Computed values

MgTe (Fm-3m), +1.5% biaxial strain in the (001) plane by r²SCAN -> volume 26.8 Å³/atom [measured: unstrained MgTe (P63mc): volume = 33.00 Å³/atom (diffraction)]
BaCaPBr (R-3m) by PET-OMat-S (machine-learned potential) (remark: doubtful: it relaxed to a cell whose proportions differ from the given one's by over 8%) -> volume 36.5 Å³/atom